DFT results

orthorhombic Al2NbB4 in Immm, orthorhombic / PBEsol / heat of formation -0.28 eV per atom
cubic BaSrTiRuO6 in F-43m, cubic / HSE06 / magnetization M 0.20 μB per atom
rhombohedral Mg3V2Se8 in R-3m, rhombohedral / PBEsol+DMFT / largest long-lived d-shell local moment in the paramagnetic state 0.072 μB / maximum instantaneous local moment of a d shell 1.776 μB
monoclinic C2H8FN4O4P in Cc, monoclinic, -1.5% [001] uniaxial strain / r2SCAN+D3(BJ) / V/N 9.0 A^3/atom; vs experiment: unstrained C2H8FN4O4P (Cc): volume 9.40 Å³/atom (120 K, diffraction)
TaNb10 in C2/m, at 5 GPa / AM05 / average DOS within approximately ±0.4 eV of the Fermi level 1.374 states/eV per atom
La2AsTe in Cmme / HSE06 / calculated bandgap energy 0.00 eV
orthorhombic Mo2Co3Si4 in Imm2, orthorhombic, under biaxial strain of +2.4% in the (001) plane / mBEEF / calculated bandgap energy 0.00 eV
trigonal TiSnVS6 in P-31c, trigonal / MS-PBEl / largest atomic spin magnetic moment 1.166 μB
wolframite-type NiMoO4, +1.6% [010] uniaxial strain / r²SCAN / calculated bandgap energy 1.37 eV; vs experiment: unstrained NiMoO4 (P2/c): band gap 1.7 eV (polycrystal, 295 K, optical reflectance edge)
cubic Cd2NF in Fd-3m, cubic / r²SCAN / calculated bandgap energy 0.00 eV; vs experiment: Cd2NF (alloy, Fm-3m): optical gap 2.48 eV (298 K, UV-vis diffuse reflectance)
orthorhombic BAl6P2As5 in Imm2, orthorhombic, under biaxial strain of +1% in the (001) plane / PBEsol / V/N 21.0 A^3/atom
monoclinic Rb2LiI3Br6 in C2/m, monoclinic / PBEsol+D3(BJ) (remark: doubtful: it relaxed to a cell whose proportions differ from the given one's by over 8%) / V/N 32.7 A^3/atom
monoclinic C14H24Pb2 in C2/m, monoclinic / HISS / calculated smallest direct gap 5.997 eV
BaAg2AlS4 in I-42m / r2SCAN+SOC / average DOS within approximately ±0.2 eV of the Fermi level 0.390 states/eV per atom
rhombohedral SnS2 in R-3m, rhombohedral, +1.2% [1-100] uniaxial strain / LDA / V/N 22.5 A^3/atom
LaAu2BiS4 in P2/m / r²SCAN / V/N 23.3 A^3/atom
orthorhombic FeSi2, pressure: 2 GPa / r2SCAN+rVV10 / hole effective mass m_h* harmonically averaged over directions 0.266 m₀; vs experiment: FeSi2 (Cmce) at ambient pressure: hole mass 0.9 m_e (multi-band fit to Udono's measured conductivity)
rhombohedral ZnSiO3 in R32, rhombohedral / SevenNet-l3i5 (machine-learned potential) / heat of formation -2.01 eV per atom; vs experiment: ZnSiO3 (phase not stated): formation enthalpy -1262 kJ/mol, or -2.616 eV/atom
Zr2TaMn3 in P4/mmm / PBEsol / average DOS within approximately ±0.2 eV of the Fermi level 0.937 states/eV per atom / spin polarization near E_F -19.37 %
tetragonal CrGa in P4/nmm, tetragonal / PBEsol / V/N 12.8 A^3/atom; vs experiment: CrGa (R-3m): volume 13.78 Å³/atom (diffraction)
Br3F in Cmc21 / LDA (remark: doubtful: it includes the strain energy of another functional's geometry) / heat of formation -0.60 eV per atom
hexagonal Sc4InC2Pb in P-6m2, hexagonal / r²SCAN / V/N 18.7 A^3/atom
MgHfPtZn in P42/mmc, +3.6% biaxial strain in the (001) plane / PET-OMAD-S (machine-learned potential) / strain energy 15.10 meV atom⁻¹ / mean in-plane stress (negative in compression) 3.986 GPa
tetragonal CoSn2 in I4/mcm, tetragonal / BEEF-vdW / average DOS within approximately ±0.2 eV of the Fermi level 0.493 states/eV per atom